First-principles data

crystal  space group  system  method  calculated VBM–CBM gap [eV]  experiment
SrSn4Se2S3  Immm  on the lattice of SrPb4Se2S3  HSE06  0.7  -
monoclinic Al2INaS3  Cm, monoclinic  -  RS-DDH  4.3  -
AgAlSe2  R-3m  -  r2SCAN+D3(BJ)  0.6  AgAlSe2 (I-42d): band gap 2.55 eV
tetragonal lanthanum tin phosphide La4SnP  P4/mmm, tetragonal  -  MS1  0.0  -